Within DFT-HSE06, Al2InP3 [P6322] (-1.2% biaxial strain in the (10-10) plane) is found to have a lowest ω_opt(Γ) (< 0 if imaginary) of -56.34 cm-1.
TiTaNbC3 [P4mm] (fixed VTaNbC3 cell) was studied in AM05, where its D(E) averaged from about 0.4 eV below to about 0.4 eV above E_F equals 0.304 states/eV per atom.
Within DFT-PBEsol, Rb2K3AgO2Te [Pmm2] (+3% biaxial strain in the (100) plane, other dimensions held) is found to have a theoretical minimum direct energy gap of 1.404 eV.
Co7Ag [Fm-3m] was studied in MACE-MPA-0 (machine-learned potential), where its modulus of rigidity (Hill average) equals 87.82 GPa, its Young's modulus (Voigt–Reuss–Hill average) equals 226.8 GPa, its elastic stiffness constant C11 equals 252.8 GPa, its elastic stiffness constant C12 equals 145.4 GPa, its elastic stiffness constant C44 equals 122.1 GPa and its Poisson's ratio from the Hill-averaged bulk and shear moduli equals 0.291.
Within DFT-PBEsol, RuCu [Amm2] is found to have a room-temperature resistivity of 41.4 μΩ-cm.
gamma-tungsten trioxide (-3% uniaxial strain parallel to [100]) was studied in DFT-r2SCAN (remark: without LO-TO splitting), where its ω_max(Γ) equals 1072 cm-1.
Ba2CuZn [R3m] (P = 3 GPa) was studied in SevenNet-l3i5 (machine-learned potential), where its mean atomic volume equals 31.2 A^3/atom.
WVSi2 [P-6m2] was studied in BEEF-vdW (remark: without LO-TO splitting), where its ω_max(Γ) equals 435 cm-1.
YHfPtPd [F-43m] was studied in vdW-DF2, where its formation enthalpy equals -0.93 eV per atom.
Within SevenNet-0 (machine-learned potential), In7Sn3 [C2/m] (remark: doubtful: it relaxed to a cell whose proportions differ from the given one's by over 8%) is found to have a B_0 of 33 GPa.
CsRbV2P4 [F-43m] was studied in DFT-PBEsol, where its formation enthalpy equals -0.27 eV per atom.
Within r²SCAN50, MgCu2SnSeTe3 [Cm] is found to have a theoretical bandgap of 3.07 eV.
Within PET-MAD-S 1.6 (machine-learned potential), RhCu2 [P-3m1] is found to have a mean atomic volume of 12.4 A^3/atom.
In2Te [Cmcm] ((100)-plane biaxial strain: +2%) was studied in DFT-r2SCAN (remark: without LO-TO splitting), where its ω_max(Γ) equals 108 cm-1.
Ca3Cd2 [P-3m1] was studied in optPBE-vdW, where its mean atomic volume equals 33.0 A^3/atom.
Within DFT-PBEsol, CsMgBeCl5 [P1] (remark: without LO-TO splitting) is found to have an ω_max(Γ) of 634 cm-1.
Au2HgSnSSe3 [Cm] was studied in DFT-r2SCAN, where its formation enthalpy equals -0.18 eV per atom.
Within MACE-MPA-0 (machine-learned potential), Ti2W3 [R-3m] (+3% equibiaxial strain in (0001), other strain components zero) is found to have a total energy per atom referenced to zero strain of 38.56 meV atom⁻¹ and a mean in-plane stress (negative in compression) of 11.85 GPa.
Within DFT-PBEsol, Ba3In2As2P2 [C2] is found to have an effective mass of electrons of 0.20 m_0.
InAlPAs [Pmm2] (+0.75% uniaxial strain parallel to [001]) was studied in evGW0@r²SCAN, where its theoretical bandgap equals 1.73 eV.
Within DFT-PBEsol, CuGa3Bi2Te2 [P-4m2] is found to have a modulus of rigidity (Hill average) of 21.93 GPa, a Young's modulus (Voigt–Reuss–Hill average) of 57.01 GPa, an elastic stiffness constant C11 of 79.67 GPa, an elastic stiffness constant C12 of 25.06 GPa, an elastic stiffness constant C13 of 37.97 GPa and an elastic stiffness constant C33 of 65.74 GPa.
GaAl2PSb2 [P3m1] was studied in DFT-r2SCAN, where its formation enthalpy equals -0.27 eV per atom.
Within DFT (LDA), bismuth oxyselenide [I4/mmm] (P = 10 GPa) is found to have a mean atomic volume of 16.2 A^3/atom. Experimentally, Bi2O2Se (I4/mmm) at ambient pressure has a volume of 18.49 Å³/atom (diffraction).
Within MS2, HfZrB2 [Amm2] is found to have a D(E) averaged from about 0.2 eV below to about 0.2 eV above E_F of 0.607 states/eV per atom and an average v_F of 3.834 10⁵ m/s.
InTaSe4 [P2/c] ([100] axis strained by +2%, remaining dimensions unchanged) was studied in DFT-r2SCAN, where its D(E) averaged from about 0.4 eV below to about 0.4 eV above E_F equals 0.133 states/eV per atom, its total energy per atom referenced to zero strain equals 2.463 meV atom⁻¹ and its uniaxial stress (+ tensile, − compressive) equals 1.581 GPa.
Within TASK, Li2NaTaS4 [P-42m] (+4.5% equibiaxial strain in (001), other strain components zero) is found to have a theoretical bandgap of 4.06 eV.
LaPtSbO6 [P312] was studied in DFT-HSE06, where its mean atomic volume equals 13.8 A^3/atom.
Within SCAN+rVV10, Mg6Hf2ZrIn3 [C2/m] (P = 2 GPa) is found to have a D(E) averaged from about 0.4 eV below to about 0.4 eV above E_F of 0.422 states/eV per atom.
Zr2MoAu [P4/mmm] (+0.75% shear, axes [100] and [001]) was studied in PET-MAD-S 1.6 (machine-learned potential), where its total energy per atom referenced to zero strain equals 0.214 meV atom⁻¹ and its shear stress τ equals 0.402 GPa.
Pb3CdS2Se2 [R3m] (+1.2% shear, axes [11-20] and [1-100]) was studied in PET-MAD-S 1.6 (machine-learned potential), where its lowest ω_opt(Γ) (< 0 if imaginary) equals 35.70 cm-1.
Within rVV10, H2AlCl5 [P1] (remark: without LO-TO splitting) is found to have an ω_max(Γ) of 2654 cm-1.
ordered W0.5Mo0.5 [Cmmm] was studied in DFT-PBEsol, where its electron-phonon mass enhancement parameter λ equals 0.344 and its average distance an electron travels between collisions at 300 K equals 15.03 nm.